First-principles data

DFT (LDA) predicts that AlB3N2Sb2 (P3m1) has a calculated band gap of 0.00 eV. PET-OMAD-S (machine-learned potential) gives TaTiC2 (P4/mmm) a C44 of 130.6 GPa. DFT-PBE predicts that a sheet of SnGeSe2 has a calculated band gap of 1.10 eV. SevenNet-0 (machine-learned potential) predicts that orthorhombic SnSi2O6 (C222) has a volume of 16.6 Å³/atom. WC predicts that trigonal Mo-Rh compound Mo2Rh3 (P-3m1) (at a pressure of 15 GPa) has a near-Fermi-level density of states (DOS, window half-width ≈ 0.2 eV) of 1.237 states/eV per atom. RPBE gives rhombohedral platinum cobalt silicide PtCo3Si4 (R3) a near-Fermi-level density of states (DOS, window half-width ≈ 0.2 eV) of 0.431 states/eV per atom. GFN1-xTB (tight binding) predicts that 2H-InAs (+0.5% isotropic strain within the (0001) plane) (remark: without LO-TO splitting) has a highest-frequency Γ mode without LO–TO splitting of 231 cm-1. As measured, InAs (P63mc) has a highest zone-centre phonon of 217.2 cm⁻¹ (nanostructure, 78 K, Raman scattering). vdW-DF-C09 gives orthorhombic Pd-Au compound Pd2Au (Cmcm) (at a pressure of 8 GPa) a calculated band gap of 0.00 eV.